When cubic Al1 Fe1 Nb6 (Pm-3) is calculated with r2SCAN, the theoretical density is 7.83 g/cm^3, the energy above the convex hull of competing phases is 27 meV/atom, the cohesive energy (E<sub>coh</sub>) is 5.97 eV per atom and the DOS(E<sub>F</sub>) is 0.76 per eV per atom. We ran r2SCAN on orthorhombic Cu1 Er2 Ge6 (Amm2) and found that its theoretical density is 8.09 g/cm^3, its energy above the convex hull of competing phases is 69 meV/atom and its DOS(E<sub>F</sub>) is 0.21 per eV per atom. We ran r2SCAN on Ag24Sb7NS32 (Cm) and found that its mean atomic volume is 23.4 Å3/atom. When tetragonal Ca1 Se2 Sn1 (I4<sub>1</sub>/amd) is calculated with r2SCAN+rVV10, the K<sub>0</sub> is 54 GPa. We ran r2SCAN on CoTi2S4 (C2/m) and found that its mean atomic volume is 16.3 Å3/atom. When orthorhombic sodium niobium oxide (NaNbO<sub>3</sub>) (Pna2<sub>1</sub>) is calculated with HSE06, the calculated lowest direct bandgap is 3.88 eV. When NaNbO3 (Pbcm) is measured, the smallest direct gap is 4.45 eV (295 K, spectroscopic ellipsometry). When orthorhombic magnesium niobate (MgNb<sub>2</sub>O<sub>6</sub>) (Pbcn) is calculated with HSE06, the calculated E<sub>gap</sub> is 5.30 eV. Experimentally, it has an optical gap of 4.2 eV (single crystal, 15 K, optical absorption edge). When a P<sub>i</sub> center in wurtzite-stannite Cu<sub>2</sub>HgGeS<sub>4</sub> (Pmn2<sub>1</sub>) is calculated with the study of a defect (r2SCAN, against HSE06's band edges), the ΔH<sub>f</sub> of the defect at E<sub>F</sub> = E<sub>VBM</sub> + E<sub>g</sub>/2 in its most favorable growth limit is 2.11 eV and the interstitial formation energy at mid-gap (elemental reference) is 2.04 eV. We ran HSE06 on triclinic Ag1 Cu8 In7 Mg16 Se32 (P1) and found that its calculated E<sub>gap</sub> is 0.00 eV. When triclinic Bi3 O7 Sb1 (P-1) is calculated with DD-RSH-CAM with spin-orbit coupling, the calculated E<sub>gap</sub> is 3.94 eV. Measurements on it find a band gap of 2.71 eV (powder, UV-vis diffuse reflectance). We ran r2SCAN on ScPdGe (P-62m) and found that its calculated E<sub>gap</sub> is 0.00 eV. Experimentally, it has a band gap of 0 eV (a metal, no gap). When tetragonal Ag5 F8 La1 (I-4m2) is calculated with r2SCAN, the calculated E<sub>gap</sub> is 1.29 eV.